{"compound": "GaP", "space_group": "P63/mmc", "measured": "GaP (F-43m): volume 20.24 Å³/atom (diffraction)", "method": "GFN1-xTB (tight binding)", "remark": "doubtful: it relaxed to a cell whose proportions differ from the given one's by over 8%", "mean atomic volume [A^3/atom]": 31}
{"compound": "CHf₂N₂Zr", "space_group": "Imm2, No. 44", "method": "PET-OMAD-S (machine-learned potential)", "mean atomic volume [A^3/atom]": 12}
{"compound": "As₂Ge₂Te₅", "space_group": "P-3m1, No. 164", "system": "+0.5% strain applied along the [11-20] axis", "method": "LDA", "mean atomic volume [A^3/atom]": 26}
{"compound": "SnGe (tin germanide)", "space_group": "Pmma, No. 51", "method": "GFN1-xTB (tight binding)", "mean atomic volume [A^3/atom]": 28}